formula	symmetry	system	measured	method	remark	result
Ga₁₀La₂Pd	I4/mmm	-	-	PET-OMat-S (machine-learned potential)	-	C44 25.05 GPa; isotropic Poisson ratio (VRH) 0.342; aggregate compressional wave velocity V_P 3.777 km/s; transverse wave speed c_T in a polycrystalline solid 1.850 km/s; θ_D from elastic constants 227.0 K
cubic TiS2	Fd-3m	-	TiS2 (P-3m1): bulk modulus = 45.9 GPa (by x-ray diffraction under pressure)	PBEsol	-	bulk elastic modulus 54 GPa
Cu₃SbTe₄	Pmn2₁	-	-	PET-MAD-S 1.6 (machine-learned potential)	-	volume 28.1 Å³/atom
CdCl₆KSb	P312	(112̄0) slab, t_film = 3.4 Å	-	N12-SX	-	IP 7.19 eV
CaIrP	P2₁3	(0 0 1) slab, t_film = 12.3 Å	-	HSE06	-	average DOS within approximately ±0.2 eV of the Fermi level 0.382 states/eV per atom
ordered Sr₂Si₀.₅Ge₀.₅O₄	Pc	-	-	HSE06	-	calculated density 4.716 g/cc; mean nearest-neighbour (NN) spacing 1.911 Å; unit-cell edge length a 5.788 Å; length of lattice vector b 7.169 Å; c-axis lattice parameter 11.06 Å; conventional unit-cell parameter β 117.3 degrees
ordered Mg₀.₆Hg₀.₄Se	I4̄m2	-	-	BLYP+D3(BJ)	-	calculated minimum direct band gap 0.841 eV
ordered Ca₂Al₁.₅Ga₀.₅O₅	Cm	-	-	PBEsol	-	m_e* 0.44 m₀
ordered BaIn₂.₅Al₁.₅	P4̄m2	-	-	PET-OMAD-S (machine-learned potential)	-	C44 4.23 GPa; isotropic Poisson ratio (VRH) 0.391
CuInSn	F4̄3m	(1 1 0) slab, t_film = 4.5 Å	-	PET-OMAD-S (machine-learned potential)	-	surface energy 0.69 J/m^2
HfNZr₂	R3̄m	(112̄0) slab, t_film = 8.0 Å	-	LDA	-	work function Φ 2.77 eV
Sc2FePt	P4/mmm	-	-	r2SCAN	doubtful	mean Fermi velocity ⟨v_F⟩ 6.976 10⁵ m/s
SrIn2I4	C2/m	(100) surface, 12.2 Å film	-	mBEEF	-	calculated minimum direct band gap 2.942 eV
SbSeZr	Immm	(1 0 0) slab, t_film = 5.6 Å	-	PBEsol	-	surface energy 1.11 J/m^2
beta-N₄Si₃	-	manganese substitutional on silicon (Mn_Si), 1 in every 18 substituted	-	HSE06	-	unit-cell edge length a 7.600 Å; c-axis lattice parameter 2.928 Å; average distance from the impurity site to the 4 nearest atoms 1.828 Å; volumetric strain based on volume per atom 1.016 %
Ag₂GeS₄Sr	Pmn2₁	(1 1 0) slab, t_film = 10.6 Å	-	r2SCAN	-	surface energy 0.28 J/m^2
TaSi2	P3212	Cu substituting for Ta, 1 in 9	-	OFR2	-	average DOS within approximately ±0.4 eV of the Fermi level 0.287 states/eV per atom
MnPtSe₄	C2/m	-	-	rVV10	not the ground state; doubtful: the moment doesn't fit the electron count, so bands are partly filled on this k-mesh	highest spin magnetic moment among all atomic sites 2.967 Bohr magnetons
KO₃Ta	R3̄	-	KO3Ta (Pm-3m): volume = 12.69 Å³/atom (298 K, diffraction)	PBEsol	-	volume 15.1 Å³/atom
TiZnIn2	P4/mmm	Cd substituting for Zn, 1 in 8	-	PBEsol	-	average DOS within approximately ±0.4 eV of the Fermi level 0.422 states/eV per atom
ordered Hf₀.₈Zr₀.₂SSe	Cm	phosphorus substitutional on selenium (P_Se) (site 5 of 5), 1 in every 10 substituted	-	HSE06+D3(BJ)	-	calculated max. energy gap near E_F 0.954 eV; calculated energy gap between occupied and unoccupied states 0.000 eV
Al₆Fe₅Ni	Cmmm	(0 1 0) slab, t_film = 6.0 Å	-	PBEsol+DMFT	-	max. long-lived d moment (PM state) 1.438 Bohr magnetons; maximum instantaneous local moment of a d shell 2.074 Bohr magnetons; quasiparticle mass enhancement 2.960
BiIn₂SbTe₆	Pm	-	-	rVV10	-	average DOS within approximately ±0.2 eV of the Fermi level 0.141 states/eV per atom
Pd₂Si	P4/nmm	(1 0 0) slab, t_film = 9.3 Å	Pd2Si (P-62m): work function = 5.1 eV	r2SCAN+rVV10	-	work function Φ 4.73 eV